DFT results

With PET-MAD-S 1.6+D3(BJ) (machine-learned potential), we obtain for Rb<sub>2</sub>PdF<sub>3</sub>Br [Amm2, no. 38] a lowest optical phonon at the zone centre (negative if imaginary) of 57.18 cm⁻¹. Calculations on C6N4 [P21/c] (at 1.5 GPa) with rVV10 (remark: without LO-TO splitting) yield a top optical phonon of 2260 cm⁻¹. Calculations on Sr<sub>4</sub>SSe<sub>3</sub> [Pmmm, no. 47] with r²SCAN yield a lowest optical phonon at the zone centre (negative if imaginary) of 72.12 cm⁻¹, a mean electronic relative permittivity of 4.587 and a long-wavelength refractive index (mean over directions) of 2.142. With r²SCAN, we obtain for Sc<sub>2</sub>GeS [R-3m, no. 166] a density of states within about 0.2 eV of the Fermi level of 0.225 states/eV per atom, a mean Fermi velocity of 5.159 10⁵ m/s, a Drude plasma energy (mean over directions) of 2.855 eV, a Drude plasma energy (in the basal plane) of 3.011 eV, a Drude plasma energy (along c) of 2.513 eV and a resistivity times mean free path, ρλ (mean over directions) of 34.39 10⁻¹⁶ Ω m². Calculations on cubic Cl6Cs2Ru [#225] with MACE-MPA-0 (machine-learned potential) yield a volume of 34 Å³ per atom. With HSE, we obtain for Cu2InGaSe4 [I-4] a calculated smallest direct gap of 1.098 eV. With GGA-PBEsol, we obtain for CaAl<sub>2</sub>S<sub>4</sub> [Cccm, no. 66] a mean electronic relative permittivity of 5.226 and a long-wavelength refractive index (mean over directions) of 2.286. Calculations on ZnMoN<sub>2</sub> [P6<sub>3</sub>mc, no. 186] with r²SCAN yield a volume of 10 Å³ per atom. Calculations on triclinic O5SSeTl2 [P1, no. 1] with LDA (remark: doubtful: it includes the strain energy of another functional's geometry) yield an energy of formation of -1.1 eV per atom. With HSE, we obtain for ZnTe [P6<sub>3</sub>mc, no. 186] a calculated band gap of 2.2 eV. When ZnTe (F-43m) is measured, the band gap is 2.26 eV. Calculations on TlInCl<sub>3</sub> [R3, no. 146] (-0.75% (0001) biaxial strain) with GGA-PBEsol yield a static permittivity of 14. Calculations on Ga<sub>2</sub>AlN<sub>2</sub>As [Imm2, no. 44] with r²SCAN yield a density of states within about 0.2 eV of the Fermi level of 0.029 states/eV per atom. Calculations on V<sub>3</sub>Fe [Pm-3n, no. 223] (-1.5% (001) biaxial strain) with HSE yield a density of states within about 0.2 eV of the Fermi level of 0.544 states/eV per atom, an energy relative to the unstrained cell of 9.408 meV/atom and a mean in-plane stress, positive in tension of -8.450 GPa. With r²SCAN, we obtain for Sc<sub>2</sub>TiO<sub>5</sub> [Cmcm, no. 63] a volume of 12 Å³ per atom. With rVV10, we obtain for Hf<sub>3</sub>Se<sub>2</sub> [I4/mmm, no. 139] a lowest optical phonon at the zone centre (negative if imaginary) of 70.05 cm⁻¹. Calculations on Ga<sub>3</sub>ScO<sub>6</sub> [R-3, no. 148] with mTASK yield a mean electron mass of 0.32 electron masses. Calculations on TlCoF<sub>6</sub> [R-3, no. 148] with PET-OMat-S (machine-learned potential) yield a shear modulus (Hill average) of 22.09 GPa, a Young's modulus (Hill average) of 50.61 GPa, an elastic constant C11 of 44.73 GPa, an elastic constant C12 of -2.41 GPa, an elastic constant C13 of 21.41 GPa and an elastic constant C33 of 67.40 GPa. Calculations on Ta<sub>2</sub>GaC MAX phase [P6<sub>3</sub>/mmc, no. 194] ((0001) biaxial strain, ε<sub>∥</sub> = +2.4%, ε<sub>⊥</sub> = 0) with HSE yield a lowest optical phonon at the zone centre (negative if imaginary) of 59.72 cm⁻¹. Calculations on CaMgC<sub>2</sub>N<sub>4</sub> [P2/m, no. 10] with PET-OMAD-S (machine-learned potential) yield an energy of mixing from MgCN2 and CaCN2 in the R-3m structure of 20.96 meV/atom. With B1WC, we obtain for MgCdZn2S4 [R3m] (-1.2% uniaxial strain along [11-20]) a calculated band gap of 2.6 eV. Calculations on RbCrS<sub>2</sub> [R3m, no. 160] (-1% (10-10) biaxial strain) with GGA-PBEsol (remark: without LO-TO splitting) yield a top optical phonon of 318 cm⁻¹. Calculations on Ce<sub>2</sub>N<sub>2</sub>S [P-3m1, no. 164] with GGA-PBEsol (remark: doubtful) yield a static permittivity of 33. Calculations on LaMoN3 [Ama2] (on the lattice of YMoN3) with GGA-PBEsol (remark: without LO-TO splitting) yield a top optical phonon of 949 cm⁻¹. Calculations on Ga<sub>4</sub>P<sub>3</sub>Sb [P3m1, no. 156] with LDA yield an energy of formation of -0.3 eV per atom. Calculations on TiNi4Pt [F-43m] with EAM (force field) yield a bulk modulus of 188 GPa. Calculations on Rb2HSeI [P21/m] with HISS yield a calculated smallest direct gap of 4.416 eV. With r²SCAN, we obtain for Sc4BiSb3Se4 [I4mm] a calculated band gap of 0.0 eV. With r²SCAN, we obtain for Au<sub>3</sub>AgZn<sub>4</sub> [R-3m, no. 166] (under 5 GPa) a density of states within about 0.2 eV of the Fermi level of 0.224 states/eV per atom. Calculations on Zn<sub>5</sub>Cu<sub>4</sub> [I4/mmm, no. 139] (lattice fixed to that of Au<sub>5</sub>Cu<sub>4</sub>) with GGA-PBEsol yield a density of states within about 0.2 eV of the Fermi level of 0.240 states/eV per atom. Calculations on LaYO<sub>4</sub> [P1, no. 1] ((010) biaxial strain, ε<sub>∥</sub> = +4.5%, ε<sub>⊥</sub> = 0) with r2SCAN+rVV10 yield a calculated band gap of 2.8 eV. Calculations on Rb<sub>2</sub>BiSbO<sub>4</sub> [C2, no. 5] with BLYP yield a mean electron mass of 0.98 electron masses. Calculations on InGeSbI<sub>6</sub> [P312, no. 149] with GGA-PBEsol yield a mean electron mass of 0.36 electron masses.